Calculated properties

When ZrTiSnS₆ (space group R-3) (ordered R-3 structure with 0% unlike-atom pairs) is calculated with rev-vdW-DF2, the volume per atom is 22 A^3/atom.
When ScB₄N₅ (space group I-4) is calculated with HSE06 hybrid DFT, the volume per atom is 7 A^3/atom.
When Ag₅Se₂Cl (space group C2/m) is calculated with r2SCAN meta-GGA, the volume per atom is 22 A^3/atom.
When La2BiTe (space group Pmmm) is calculated with GGA-PBEsol, the volume per atom is 34 A^3/atom.
When NdSCl (space group P4/nmm) is calculated with GGA-PBEsol, the volume per atom is 21 A^3/atom.
When Ir₇Sn (space group Fm-3m) is calculated with r2SCAN meta-GGA, the volume per atom is 15 A^3/atom.
When ordered HgSe₀.₃₇₅Te₀.₆₂₅ (space group P3m1) is calculated with r2SCAN meta-GGA, the volume per atom is 33 A^3/atom.
We ran GGA-PBEsol on Sr2InAg4Ga3 (space group P-4m2) and found that its volume per atom is 22 A^3/atom.
We ran r2SCAN+SOC on Ti5WRu4 (space group P4/mmm) and found that its volume per atom is 15 A^3/atom.
We ran DFT-LDA on Ca₂AgBiTe₄ (space group P2/m) and found that its volume per atom is 29 A^3/atom.
When ordered InP₀.₅Sb₀.₅ (space group P-4m2) (P = 1.5 GPa) is calculated with vdW-DF3-opt2, the volume per atom is 24 A^3/atom.
We ran r2SCAN meta-GGA on infinite-layer LaNiO₂ (P = 10 GPa) and found that its volume per atom is 12 A^3/atom.
We ran r2SCAN meta-GGA on Ag2Mo2O7 (space group P-1) (+2% biaxial strain in the (100) plane) (remark: doubtful: the cell isn't fully relaxed) and found that its volume per atom is 14 A^3/atom. As measured, unstrained Ag2Mo2O7 (P-1) has a volume of 13.37 Å³/atom (diffraction).
When InAlTe2 (space group Cm) is calculated with r2SCAN meta-GGA, the volume per atom is 33 A^3/atom.
When HfZrO4 (space group Cmmm) is calculated with PET-OMat-S (machine-learned potential), the volume per atom is 13 A^3/atom.
We ran GGA-PBEsol on LuBiO₂ (space group R-3m) and found that its volume per atom is 17 A^3/atom.
When GeSb2Te4 (space group I-4m2) is calculated with rev-vdW-DF2, the volume per atom is 32 A^3/atom.
We ran r2SCAN meta-GGA on Pd₃Co₄Ru (space group Cm) (remark: doubtful) and found that its volume per atom is 13 A^3/atom.
When BaSrLa₂N₂O₂ (space group R3m) (ordered R3m structure with 10% unlike-atom pairs) is calculated with GGA-PBEsol, the volume per atom is 19 A^3/atom.
When YLiO₂ (space group P6₃/mmc) is calculated with HSE06 hybrid DFT, the volume per atom is 15 A^3/atom. Experimentally, YLiO2 (P21/c) has a volume of 12.87 Å³/atom (diffraction).
When ordered In₀.₅Ga₀.₅Bi (space group C2/m) (+0.8% equibiaxial strain in (001)) is calculated with r2SCAN meta-GGA, the volume per atom is 29 A^3/atom.
We ran rigid-ion Morse (force field) on Ba₂SnTiO₆ (space group Fm-3m) (uniaxial strain ε = -3% along [110]) and found that its volume per atom is 13 A^3/atom.
When Al₃In₂P₂Sb₃ (space group Cm) is calculated with PET-OMat-S (machine-learned potential), the volume per atom is 28 A^3/atom.
When IrNi₂AgO₆ (space group R3) is calculated with r2SCAN+rVV10 (remark: doubtful), the volume per atom is 10 A^3/atom.
We ran MS-PBEl on Nb₃Al₂ (space group P4/mbm) (P = 10 GPa) and found that its volume per atom is 16 A^3/atom.
When Be₂Zn₅S₅Se₂ (space group R3m) is calculated with r2SCAN meta-GGA, the volume per atom is 19 A^3/atom.
When Cr₃Co₄Sn₂ (space group P-3m1) is calculated with GGA-PBEsol (remark: not the ground state), the volume per atom is 13 A^3/atom.
When AsS (space group C2/c) (P = 1.5 GPa) is calculated with MACE-MPA-0+D3(BJ) (machine-learned potential), the volume per atom is 23 A^3/atom. Measurements on AsS (C2/c) at ambient pressure find a volume of 25.36 Å³/atom (diffraction).
We ran r2SCAN meta-GGA on ZrAl3-type MnPd₃ and found that its volume per atom is 15 A^3/atom. As measured, it has a volume of 14.83 Å³/atom (diffraction).
We ran r2SCAN meta-GGA on Sr2HfSe4 (space group I4/mmm) and found that its volume per atom is 29 A^3/atom.
We ran r2SCAN meta-GGA on 4H hexagonal Ag (uniaxial strain ε = -2% along [11-20]) and found that its volume per atom is 17 A^3/atom. Experimentally, unstrained Ag (P63/mmc) has a volume of 18.04 Å³/atom (diffraction).
When CuGeF₆ (space group P-1) is calculated with r2SCAN meta-GGA, the volume per atom is 12 A^3/atom.